the strontium magnesium arsenide SrMg2As2 in P-3m1 was studied in r²SCAN, where its mean atomic volume equals 25.0 A^3/atom.
FeRhPdSn in I-4m2 was studied in r²SCAN, where its mean atomic volume equals 15.2 A^3/atom.
Ba3Sc2UO9 in P-3m1 was studied in TASK, where its calculated smallest vertical gap minus fundamental gap at the TASK level equals 0.00 eV.
Within HSE06, the cesium sodium tantalum sulfide Cs2NaTaS4 in Fddd is found to have a mean atomic volume of 36.9 A^3/atom.
Within r²SCAN, ScBe2C2 in P-3m1 is found to have a mean atomic volume of 9.1 A^3/atom.
Within r²SCAN+rVV10, the rubidium cobalt oxide Rb2CoO3 in C2/m is found to have an E_f of -1.48 eV/atom.
Within PBEsol, Co3NSe in Fd-3m is found to have a net spin moment of 0.00 μB per atom.
Gd3Ni2 in Cmcm was studied in PBE, where its net spin moment equals 0.00 μB per atom. In experiments on Gd3Ni2 (C2/m), the net moment is 4.2 μB/atom (at 5 K, by magnetisation, on a polycrystal).
NdTe in Fm-3m was studied in PBE, where its E_f equals -1.42 eV/atom. Experimentally, NdTe (Fm-3m) has a formation enthalpy of -72 kcal/mol (298 K).
Within DD-r²SCANH with spin-orbit coupling, Ca2RhNbO6 in P21/c is found to have a calculated band gap of 1.23 eV.
Cs2BiNbO6 in C2/m was studied in r²SCAN, where its net spin moment equals 0.00 μB per atom.
Within r²SCAN, Li18Ge4O17 in I-4 is found to have an E_f of -2.08 eV/atom.
the bismuth iridium selenide BiIrSe in Pca21 was studied in evGW0, where its calculated band gap equals 0.94 eV.
Within PBE, RbKLiAlF6 in F-43m is found to have a crystal density of 3.39 g cm⁻³ and a cohesive energy per atom of 4.53 eV/atom.
NaLiCu2Te2 in P4mm was studied in HSE06, where its calculated Eg (direct) equals 1.87 eV, its crystal density equals 5.29 g cm⁻³ and its decomposition energy ΔEd (compound minus competing phases) equals 22 meV atom⁻¹.
Within r²SCAN, the strontium magnesium iridium oxide Sr2MgIrO6 in I4/m is found to have a crystal density of 6.62 g cm⁻³, a decomposition energy ΔEd (compound minus competing phases) of -74 meV atom⁻¹ and a cohesive energy per atom of 5.27 eV/atom.
LaMn2AcO6 in R32 (transition: Curie) was studied in PBE disordered spins, mean field, where its mean-field TC from the disordered local moment (DLM) state equals 678 K.
Within HSE06, tetragonal LiYO2 in I41/amd is found to have a calculated band gap of 5.83 eV.
Within r²SCAN+rVV10, tungsten(VI) sulfide in P21/m is found to have an E_f of -0.41 eV/atom.
Within PBE, cadmium(II) telluride in Pm-3n is found to have a mean atomic volume of 45.1 A^3/atom. When CdTe (F-43m) is measured, the volume is 34.01 Å³/atom (diffraction).
Within r²SCAN+U, the lithium iron oxide LiFe3O5 in P21 is found to have an E_f of -1.68 eV/atom.
Fe(OH)Cl in Cc was studied in r²SCAN+U, where its spin polarisation of the current along its most favourable direction equals 0.0 %, its largest altermagnetic splitting between spin-up and spin-down bands equals 0.00 eV, its mean altermagnetic spin-splitting energy ⟨ΔE⟩ equals 0.000 eV and its stabilization energy of the best altermagnetic state over the best non-altermagnetic state equals -0.4 meV per magnetic atom.
the actinium aluminum fluoride AcAlF6 in R-3m was studied in HSE06, where its E_f equals -4.06 eV/atom.
Within HSE06, KBaBi in P-62m is found to have a calculated Eg (direct) of 0.52 eV, a crystal density of 4.70 g cm⁻³ and a decomposition energy ΔEd (compound minus competing phases) of 73 meV atom⁻¹.